Calculated properties

formula; space group; system; lab value; functional; remark; result
W2SSe3; P3m1; Fe substituting for W (next to 6 Se), 12.5% Fe; -; rev-vdW-DF2; -; "lattice constant a 3.271 Å; lattice constant c 12.85 Å; mean distance from the doped site to its 6 nearest neighbours 2.463 Å; change in volume per atom -0.397 %"
cubic Cu4 O1 Se1; #215; Br-for-Se substitution, on 1 of 4 sublattice sites; -; DFT (PBEsol); -; "lattice constant a 4.683 Å; mean distance from the doped site to its 4 nearest neighbours 2.264 Å; change in volume per atom 1.131 %"
CsCl-type RuSi; Pm-3m; As substituting for Si, 1 in 16; -; DFT (PBEsol); -; "lattice constant a 2.919 Å; mean distance from the doped site to its 8 nearest neighbours 2.551 Å; change in volume per atom 0.802 %"
orthorhombic Mg1 O3 Si1; #44; -; -; DFT (PBE); -; "lattice constant a 2.823 Å; lattice constant b 10.65 Å; lattice constant c 5.883 Å"
niobium nitride NbN; -; (112̄0)-oriented slab, roughly 8 angstroms thick; -; DFT (PBE); -; "lattice constant a 5.168 Å; lattice constant b 5.567 Å; mean distance to the nearest neighbour 2.110 Å; height between the outermost atoms 5.918 Å"
orthorhombic O8 Si3 Sn1; #71; Ag-for-Si substitution (6-fold site), on 1 of 12 sublattice sites; -; DFT (PBE); -; "lattice constant a 5.730 Å; lattice constant b 6.215 Å; lattice constant c 6.370 Å; mean distance from the doped site to its 6 nearest neighbours 2.050 Å; change in volume per atom 3.122 %"
antifluorite Li₂Se; -; Cl-for-Se substitution, on 1 of 16 sublattice sites; -; DFT (r2SCAN); -; "lattice constant a 5.985 Å; mean distance from the doped site to its 8 nearest neighbours 2.733 Å; change in volume per atom -0.013 %"
cubic Li₂AgPd intermetallic; #225; -; -; DFT-LDA; -; "lattice constant a 5.936 Å; density 7.247 g/cm³; mean distance to the nearest neighbour 2.570 Å; shortest distance between two atoms 2.570 Å"
gallium arsenide GaAs; -; -; a = 5.65 Å (unstrained); DFT (PBE); doubtful; lattice constant a 5.747 Å
monoclinic Ni₃Al₄ intermetallic; #12; Pd-for-Ni substitution (next to 10 Al and 2 Ni), x_Pd = 8.33%; -; DFT (PBEsol); -; "lattice constant a 8.663 Å; lattice constant b 3.296 Å; lattice constant c 6.165 Å; mean distance from the doped site to its 12 nearest neighbours 2.684 Å; change in volume per atom 1.463 %"
PtNiGeSi; -; (010) film, about 12 Å thick; -; DFT (PBE); -; "lattice constant a 3.523 Å; lattice constant b 5.524 Å; mean distance to the nearest neighbour 2.372 Å; height between the outermost atoms 10.63 Å"
Na2LiN3O6; Cm; -; -; DFT (PBEsol); -; "lattice constant a 7.552 Å; lattice constant b 10.27 Å; lattice constant c 5.272 Å"
cubic C4 Si3 Sn1; #215; P-for-Si substitution, on 1 of 12 sublattice sites; -; DFT (PBEsol); -; "lattice constant a 4.514 Å; mean distance from the doped site to its 4 nearest neighbours 1.840 Å; change in volume per atom -0.600 %"
cubic Li₃Cd intermetallic; #225; -; -; DFT (PBEsol); -; "lattice constant a 6.572 Å; density 3.117 g/cm³; mean distance to the nearest neighbour 2.846 Å; shortest distance between two atoms 2.846 Å"
tetragonal barium telluride BaTe₂; #140; -; a = 7.181, c = 8.898 Å (single crystal, single-crystal X-ray diffraction); DFT (PBEsol); -; "lattice constant a 7.066 Å; lattice constant c 8.945 Å"
NbMoS2Se2; P-6m2; -; -; rev-vdW-DF2; -; "lattice constant a 3.312 Å; lattice constant c 12.50 Å; density 5.746 g/cm³; mean distance to the nearest neighbour 2.508 Å; mean distance from Nb to its 6 nearest neighbours 2.476 Å"